DFT results

* Hf4ZrTi3O4 [Cm], +0.8% biaxial strain in the (010) plane: MACE-MPA-0 (machine-learned potential) average volume per atom 14.5 Å³ per atom
* YF3 [Pmmn]: SevenNet-l3i5 (machine-learned potential) average volume per atom 12.2 Å³ per atom; vs observed: YF3 (Pnma): volume = 11.95 Å³/atom (diffraction)
* yttrium monosulphide [P6_3/mmc], started as NiAs type: r2SCAN average volume per atom 21.6 Å³ per atom; vs observed: YS (Fm-3m): volume = 20.65 Å³/atom (diffraction)
* CaPt2As [I-42d]: r2SCAN average volume per atom 25.0 Å³ per atom
* TaGaO2 [R-3m]: PBEsol average volume per atom 12.8 Å³ per atom
* Cr3Si-type Mo3Pt, +2% biaxial strain in the (001) plane: MEAM (force field) average volume per atom 15.1 Å³ per atom; vs observed: unstrained Mo3Pt (Pm-3n): volume = 15.50 Å³/atom (diffraction)
* MgGa2Te4 [I422]: LDA average volume per atom 28.3 Å³ per atom
* HfNi2Si2 [I4/mmm], -0.5% uniaxial strain along [110]: r2SCAN average volume per atom 13.3 Å³ per atom